formula  space group  functional  atomic volume [Å³ per atom]  experiment
Sc3 Zn5  I4/mmm  DFT-r2SCAN  17.0  -
N1 Os2 Zr4  Fd-3m  DFT-r2SCAN  17.0  -
Cd3 La2 Sn3  Pmmm  DFT-r2SCAN  26.7  -
Br4 F1 U1  I4/m  r2SCAN+rVV10  31.9  -
C2 Cu1 Hf4 Sn1  P-6m2  DFT-r2SCAN  16.4  -
Al1 Ca2 Si2  Immm  DFT-r2SCAN  21.7  -
Ag3 Hf1 S4 Tl1  P-43m  r2SCAN+rVV10  26.7  -
Am1 Fr5 O6  C2/m  DFT-r2SCAN  25.1  -
LaCrMoO6  P-31c  r2SCAN+U  13.2  -
Cs1 O6 Pu1 Te1  Imma  DFT-r2SCAN  17.1  -
Ag6 P5 Sr2  I4/mmm  DFT-r2SCAN  19.8  -
La1 Ru1 Si3  I4mm  DFT-r2SCAN  18.1  -
NaBaNpBr6  P-31c  r2SCAN+rVV10  36.5  -
Ba1 In2 Se2 Te2  Cccm  r2SCAN+rVV10  34.7  -
HgNpS2  P-3m1  r2SCAN+rVV10  28.3  -
Sr3Ca7Pd4  C2/m  DFT-r2SCAN  31.5  -
Mg2ZnMoO6  R3  DFT-r2SCAN  10.9  -
Rh5 Sc6  Immm  DFT-r2SCAN  17.8  -
dichromium carbide  Pnma  DFT-r2SCAN  10.0  -
Al1 Ga2 Pt5  Pbam  DFT-r2SCAN  14.8  -
La4 Se3 Sn1  I4/mmm  r2SCAN+rVV10  30.0  -
Tl3La2ScS6  C2/m  r2SCAN+rVV10  26.8  -
Cu1 Ni1 Rh1  P3m1  DFT-r2SCAN  12.2  -
niobium monoboride  Pnma  DFT-r2SCAN  11.4  NbB (Cmcm): volume 11.39 Å³/atom (diffraction)